Calculations on K1 O2 (C2/c, monoclinic) with r2SCAN yield a mean Bader charge (K) of 0.88 e and a mean Bader charge (O) of -0.44 e.
With r²SCAN+rVV10, we obtain for Bi2 S4 Zn1 (Fd-3m, cubic) a gap slope with pressure of -3.4 meV/GPa, a computed gap slope with log volume of 0.24 eV, a computed least direct gap slope with log volume of -1.66 eV and a hydrostatic bulk modulus of 70.0 GPa.
With r²SCAN+U+rVV10, we obtain for C₁₄H₂₈CoN₂O₁₂ (P-1, triclinic) a field gradient Vzz (N) of -7.58 ×10²¹ V/m², a field gradient's asymmetry (N) of 0.23, a quadrupole coupling size (N) of 3.75 MHz, a highest NQR line (N) of 3.03 MHz, a field gradient Vzz (Co) of -12.5 ×10²¹ V/m² and a field gradient's asymmetry (Co) of 0.22.
With r2SCAN, we obtain for Ba1 K1 O4 Sb1 (I4mm, tetragonal) a shear modulus of 49.9 GPa, a Young's modulus of 128 GPa, a Poisson ratio of 0.28, a density of 5.52 g/cm³, a hydrostatic bulk modulus of 96.0 GPa and a universal anisotropy index of 1.1.
With r2SCAN, we obtain for Ge3 La2 Ni4 Sb1 (P4mm, tetragonal) a mean Bader basin volume (La) of 21.4 Å³, a mean Bader basin volume (Ni) of 14.4 Å³, a mean Bader basin volume (Ge) of 18.8 Å³ and a mean Bader basin volume (Sb) of 24.6 Å³.
Calculations on Mn4 Sm3 Sn4 (Immm, orthorhombic) with r2SCAN yield a resistivity times mean free path along worst axis of 43.0 ×10⁻¹⁶ Ω m².
Calculations on Cu1 Ir1 S4 Si1 (Imma, orthorhombic) with r2SCAN yield a band centre from the valence band top (filled shells, S 3p) of -4.17 eV.
With r2SCAN, we obtain for Ag1 B2 Rh5 Y2 (P4/mbm, tetragonal) a mean Bader basin volume (Y) of 13.2 Å³, a mean Bader basin volume (Rh) of 17.3 Å³, a mean Bader basin volume (Ag) of 17.1 Å³ and a mean Bader basin volume (B) of 7.9 Å³.
Calculations on Sc2Ir5ZnB2 (P4/mbm) with r2SCAN yield a mean Bader charge (Sc) of 1.68 e, a mean Bader charge (Ir) of -0.81 e, a mean Bader charge (Zn) of 0.47 e and a mean Bader charge (B) of 0.11 e.
With r²SCAN+rVV10, we obtain for Ba2 Se4 V1 (P2₁/m, monoclinic) an energy of formation of -1.74 eV per atom.
With r2SCAN, we obtain for Mo2 Nb1 Ti6 (P-3m1, trigonal) a wavelength (dip in reflectance) of 400 nm and a reflectance (dip in reflectance) of 52 %.
With r2SCAN, we obtain for Ir2 O6 Pb1 (P-31m, trigonal) a states at the Fermi level per eV per atom of its element (Pb 6s) of 0.034, a states at the Fermi level per eV per atom of its element (Pb 6p) of 0.089, a states at the Fermi level per eV per atom of its element (Ir 5d) of 0.74 and a states at the Fermi level per eV per atom of its element (O 2p) of 0.24.
Calculations on Ni15 Zn2 Zr2 (R-3m, rhombohedral) with r2SCAN yield a volume of 12.0 Å³ per atom.
With r²SCAN+U+rVV10, we obtain for Br12 V2 W1 (C2/m, monoclinic) a sizes of spin moments (with spin-orbit coupling, V) of 1.86 μB and a net spin moment (with spin-orbit coupling) of 4.00 μB per formula unit.
Calculations on Al4 Ca1 Ga3 (P4/mmm, tetragonal) with r2SCAN yield a permittivity at 633 nm (ε1) of -3.1 and a permittivity at 633 nm (ε2) of 31.
With HSE06, we obtain for BaCu2GeS4 (P3121) a computed band gap of 2.39 eV. Experimentally, BaCu2GeS4 (P3121) has a band gap of 2.49 eV (UV-vis diffuse reflectance).